Calculated properties

Task: estimate the G0W0 with spin-orbit coupling result for SrMg2As2 in P-3m1.
Answer: calculated VBM–CBM gap 2.37 eV

Q: What does r²SCAN give for PtBi3 in Im-3?
A: The calculated VBM–CBM gap is 0.00 eV.

Q: What does r²SCAN give for Hg3Cd11 in Immm?
A: The calculated VBM–CBM gap is 0.00 eV.

Q: What does HSE give for HgGa4P4Se in R3m?
A: The calculated VBM–CBM gap is 1.63 eV.

Task: estimate the r²SCAN result for Pt2Zn3Sn2 in P63/mmc.
Answer: calculated VBM–CBM gap 0.00 eV

Task: estimate the HSE result for BaNb2O6 in Pmma.
Answer: calculated VBM–CBM gap 3.31 eV
Experimentally, BaNb2O6 (C2221) has a band gap of 3.84 eV (powder, diffuse reflectance).

Task: estimate the HSE result for Y16W7ReO48 in P1.
Answer: calculated VBM–CBM gap 1.85 eV

Task: estimate the G0W0 with spin-orbit coupling result for SrZn2As2 in P-3m1.
Answer: calculated VBM–CBM gap 1.16 eV

Task: estimate the HSE result for Ti2CuN in Cmcm.
Answer: calculated VBM–CBM gap 0.00 eV

Task: estimate the GGA-PBEsol result for ScCu4Sn in F-43m.
Answer: calculated VBM–CBM gap 0.00 eV

Q: What does HSE06+D3 give for CuTaS3 in Pnma?
A: The calculated VBM–CBM gap is 1.15 eV.
Experiment gives CuTaS3 (Pnma) an optical gap of 1.0 eV (roughly, at an unstated temperature, by diffuse reflectance, on a powder).

Task: estimate the r²SCAN result for TiCuAl2 in P4/mmm.
Answer: calculated VBM–CBM gap 0.00 eV

Q: What does r²SCAN give for SrAg5 in P6/mmm?
A: The calculated VBM–CBM gap is 0.00 eV.

Task: estimate the HSE result for K2HfO3 in P63/mcm.
Answer: calculated VBM–CBM gap 5.92 eV

Q: What does r²SCAN give for rock-salt PrN in Fm-3m (remark: 4f levels left out)?
A: The calculated VBM–CBM gap is 0.10 eV.
As measured, it has a smallest direct gap of 1.03 eV (optical absorption edge).

Q: What does HSE give for Ti2SnO6 in P42/mnm?
A: The calculated VBM–CBM gap is 3.27 eV.